{"formula": "cubic perovskite NbKO3", "case": "biaxial ε∥ = +3%, (001) plane", "xc": "GGA-PBE", "ρ_calc [g/cm3]": 4.365, "mean nearest-neighbour distance [Å]": 2.201, "shortest O nearest-neighbour distance [Å]": 1.991, "maximum distance from O to its first-shell neighbors [Å]": 2.073, "strain along the (001) plane normal [%]": -1.068, "lab value": "unstrained NbKO3 (cubic perovskite, Pm-3m): density = 4.634 g/cm³ (calculated from crystal structure)"}
{"formula": "baddeleyite-type HfO2", "xc": "GGA-PBEsol", "ρ_calc [g/cm3]": 10.20, "mean nearest-neighbour distance [Å]": 2.071, "unit cell dimension a [Å]": 5.096, "lattice constant b [Å]": 5.177, "lattice parameter c [Å]": 5.271, "conventional-cell β [°]": 99.62, "lab value": "density = 10.108 g/cm³ (monoclinic, baddeleyite type, 298 K, X-ray density), a = 5.117, b = 5.175, c = 5.291 Å (on the paper's own axes)"}